First-principles data

Q: What does vdW-DF-cx give for hexagonal Ca2PdAgP2 (P-6m2)?
A: The electronic DOS in a window of about ±0.2 eV centered on the Fermi energy is 0.363 states/eV per atom.

Task: estimate the rVV10 result for monoclinic PtCl3I (C2/m) (biaxially strained by -1.2% in the (001) plane).
Answer: maximum first-shell bond length around chlorine 2.465 Å and strain along the (001) plane normal 1.421 %

Measurements on unstrained Nb2O5 (amorphous) find a band gap of 3.4 eV.
Task: estimate the r2SCAN meta-GGA result for R-Nb2O5 (uniaxial [001] strain of -1%).
Answer: calculated bandgap 2.64 eV

As measured, unstrained YTaO4 (C2/c) has a highest zone-centre phonon of 825 cm⁻¹ (powder, Raman at room temperature).
Q: What does PET-OMAD-S (machine-learned potential) give for M-YTaO4 (C2/c) (+3% [100] uniaxial strain, lateral dimensions fixed) (remark: without LO-TO splitting)?
A: The highest phonon wavenumber at q = 0 (without LO–TO splitting) is 783 cm⁻¹.

Task: estimate the TPSSh result for trigonal SnTiS2Se2 (P3m1) (under 4 GPa).
Answer: calculated bandgap 0.44 eV

Q: What does HSE06 hybrid DFT give for ZnNi2Cu3 (P6/mmm)?
A: The incompressibility is 126 GPa.

Q: What does DFT (PBEsol) give for tetragonal HfCo2Cu (P4/mmm) (in the unit cell of HfRh2Cu) (remark: without LO-TO splitting)?
A: The highest phonon wavenumber at q = 0 (without LO–TO splitting) is 203 cm⁻¹.

Task: estimate the r2SCAN meta-GGA result for zincblende Sn0.5Ge0.5 (biaxially strained by -2.25% in the (110) plane).
Answer: volume 27.8 Å^3/atom

Task: estimate the DFT (PBEsol) result for cubic K2HgTe (Fm-3m).
Answer: static dielectric constant 14.8

Q: What does DFT (PBEsol) give for LiNbO3-type MgTiO3 (-1.5% [0001] uniaxial strain, lateral dimensions fixed)?
A: The total energy per atom referenced to zero strain is 2.178 meV atom⁻¹ and the σ (uniaxial, tension positive) is -4.151 GPa.

Task: estimate the MACE-MPA-0 (machine-learned potential) result for cubic Laves phase NbCo2 (biaxially strained by +2% in the (001) plane).
Answer: total energy per atom referenced to zero strain 8.201 meV atom⁻¹ and average in-plane normal stress (+ tensile, − compressive) 5.073 GPa

Experiment gives unstrained ZnS (15-layer polytype, R3m) a volume of 19.85 Å³/atom (diffraction).
Task: estimate the Stillinger-Weber (force field) result for 15R-ZnS (R3m) (+3% biaxial strain in the (0001) plane).
Answer: volume 20.3 Å^3/atom

Task: estimate the SOGGA result for CdZn4Se4Te (R3m) (+1.6% biaxial strain in the (11-20) plane).
Answer: volume 24.7 Å^3/atom

Q: What does HSE06+D3 give for cubic Ne (Pm-3n) (remark: doubtful: two programs disagree under rVV10; without LO-TO splitting)?
A: The highest phonon wavenumber at q = 0 (without LO–TO splitting) is 138 cm⁻¹.

Q: What does r2SCAN meta-GGA give for cubic CsRbNaAlH6 (F-43m) ((001) plane strained biaxially by +1%, remaining dimensions unchanged)?
A: The static dielectric constant is 8.7.

Task: estimate the r2SCAN meta-GGA result for cubic WO2 (Fm-3m) (biaxially strained by +0.5% in the (001) plane).
Answer: basal-plane ρλ 5.846 10⁻¹⁶ Ω m², c-axis resistivity–mean free path product 5.120 10⁻¹⁶ Ω m², total energy per atom referenced to zero strain -0.013 meV atom⁻¹ and average in-plane normal stress (+ tensile, − compressive) 0.235 GPa

In experiments on GeF4 (phase not stated) at ambient pressure, the density is 3.148 g/cm³ (78 K).
Q: What does r²SCAN+D3(BJ) give for cubic GeF4 (I-43m) (under 6 GPa)?
A: The unit-cell parameter a is 4.954 Å, the mass density is 4.061 g cm⁻³, the mean nearest-neighbour (NN) spacing is 1.686 Å and the average of the 4 shortest interatomic distances from the Ge site is 1.686 Å.

Q: What does r2SCAN meta-GGA give for Au2AgGa (P4/mmm) (on the lattice of Pd2AgGa)?
A: The basal-plane ρλ is 8.182 10⁻¹⁶ Ω m² and the c-axis resistivity–mean free path product is 9.678 10⁻¹⁶ Ω m².

Q: What does r2SCAN meta-GGA give for hexagonal ZnTe (P63mc) (+3.38% shear, axes [0001] and [1-100])?
A: The mean nearest-neighbour (NN) spacing is 2.639 Å, the d_min(Zn–first shell) is 2.637 Å and the maximum first-shell bond length around zinc is 2.658 Å.

Q: What does DFT (PBEsol) give for tetragonal TiZn2Sn (P4/mmm) (remark: without LO-TO splitting)?
A: The highest phonon wavenumber at q = 0 (without LO–TO splitting) is 261 cm⁻¹.

Experimentally, Si0.5Ge0.5 (diamond-type random alloy, Fd-3m) has a highest zone-centre phonon of 490 cm⁻¹ (film, 300 K, Raman scattering).
Q: What does HSE06 hybrid DFT give for hexagonal ordered Si0.5Ge0.5 (P63mc) (biaxially strained by +0.5% in the (10-10) plane) (remark: without LO-TO splitting)?
A: The highest phonon wavenumber at q = 0 (without LO–TO splitting) is 419 cm⁻¹.

Q: What does BEEF-vdW give for tetragonal CaC4Se4 (I41/amd) (remark: doubtful)?
A: The directionally averaged hole effective mass (harmonic mean) is 1.405 mₑ.

Q: What does rev-vdW-DF2 give for rhombohedral Pd3TeSe5 (R3)?
A: The electronic DOS in a window of about ±0.2 eV centered on the Fermi energy is 0.436 states/eV per atom.

Q: What does HSE06 hybrid DFT give for In6N5As (P31m)?
A: The calculated bandgap is 0.43 eV.